First-principles data

Compound & Space group & Case & measured & Theory & Unit cell dimension a [Å] & Cell length c [Å] \\
\hline
Zn2SiO4 & I-42d & - & a = 7.007, c = 6.464 Å (diffraction structure refinement) & DFT (PBE) & 7.115 & 6.509 \\
delta-WN & P-6m2 & under +0.8% of biaxial strain in the (0001) plane & unstrained WN (delta, hexagonal, P-6m2): a = 2.893, c = 2.826 Å & DFT (PBEsol) & 2.866 & 2.867 \\